Calculated properties

* Pd5PtGe3(010) surface (Amm2, orthorhombic), 17.3-Å-thick slab: DFT (PBEsol) electron work function 4.77 eV
* AuBe (P213), (001) surface, 9.3 Å film: r²SCAN+D3(BJ)-ATM electron work function 4.76 eV
* hcp Ru (P63/mmc), (0001) surface, 12.9 Å film: DFT (PBE) electron work function 4.98 eV [expt.: work function 5.51 eV ((0001) face)]
* TaMoSe4, nanosheet: r2SCAN meta-GGA electron work function 5.57 eV